DFT results

## tetragonal Li2MgS4Sn [I-42m]
HSE06 results
volume: 22.0 Å³ per atom

## AgGaTe2 [I-42d]
GLLB-SC results
calculated smallest direct gap: 0.806 eV
lab value: band gap 1.32 eV

## hexagonal diamond (carbon)
GW (G0W0 from PBE) results
calculated smallest direct gap: 6.714 eV
lab value: C (diamond, Fd-3m): smallest direct gap 7.3 eV (298 K)

## orthorhombic PdY [Cmcm], at the lattice parameters of YCu
PBEsol results
bulk elastic modulus: 110 GPa

## tetragonal AlCd2CuTe4 [I-42m]
PBE0 results
calculated smallest direct gap: 2.405 eV

## orthorhombic AgCuPd7Sn3 [Imm2]
MACE-MPA-0 (machine-learned potential) results
min. optical phonon freq. at Γ (imag. as negative): 51.97 1/cm

## orthorhombic As2FePdSr [F222], +2.4% axial strain in the [001] direction
WC results
magnetic moment per atom: 0.00 μB per atom

## monoclinic ordered Hf0.5Zr0.5Se2 [P2/m]
rev-vdW-DF2 results
volume: 25.0 Å³ per atom

## trigonal ordered Al0.75Ga0.25SF [P3m1]
HSE06+D3 results
volume: 19.5 Å³ per atom

## tetragonal AlCu2ScSe4 [I-42m]
SevenNet-0 (machine-learned potential) results
bulk elastic modulus: 58 GPa

## tetragonal In4La3Y [P4/mmm], +4.5% axial strain in the [100] direction
r2SCAN results
volume: 29.9 Å³ per atom

## cubic MnNi15 [Pm-3m]
vdW-DF2 results
volume: 12.0 Å³ per atom